Calculations on B2 TiOs [#221] with r2SCAN meta-GGA yield a volume of 15 Å³/atom. When it is measured, the volume is 14.47 Å³/atom (diffraction). With r2SCAN+rVV10, we obtain for Si a shear modulus of 68 GPa and a Young's modulus of 166 GPa. In the lab, it shows a shear modulus of 64 GPa (300 K) and a Young's modulus of 169 GPa (along cantilever length). With HSE06+D3, we obtain for P4O7Se [#14] a net magnetic moment of 0.0 μB/atom. Calculations on the (22-1) facet of Ag2Au2In [#15] with r2SCAN meta-GGA yield a surface energy of 0.8 J/m2. With r2SCAN+DMFT at 600 K with a fixed double counting, paramagnetic, we obtain for Mn3Fe4 [I4/mmm] a paramagnet's gap by DMFT of 0.0 eV, a largest instantaneous local moment along one axis by DMFT of 3.26 μB and a lasting local moment by DMFT of 2.89 μB. Calculations on Ca2NI [#194] with AFQMC on cohesion (against r2SCAN) yield a correction by AFQMC to the cohesive energy of -0.09 eV per atom. Calculations on Ga2O3 [#9] with derived from DFT (r2SCAN) yield a band gap of the r2SCAN run from which G0W0 starts of 2.83 eV. Calculations on the (001) surface of NdTiGe [P4/nmm] with DFT (PBEsol) yield a surface energy of 0.6 J/m2. Calculations on V5Se8 [C2/m] with r2SCAN+rVV10 yield a density of 5.69 g/cm³, an energy above competing phases of -18 meV/atom, a cohesive energy of 4.55 eV/atom and a states at Fermi level of 0.06 per eV per atom. Calculations on Rb2Se2O5 [#1] with HSE06 hybrid DFT yield a calculated band gap of 4.9 eV. With r2SCAN meta-GGA, we obtain for MgSn2O5 [Cmcm] a bulk modulus of 153 GPa. With HSE06 hybrid DFT, we obtain for BiScO3 [#161] a calculated band gap of 4.2 eV.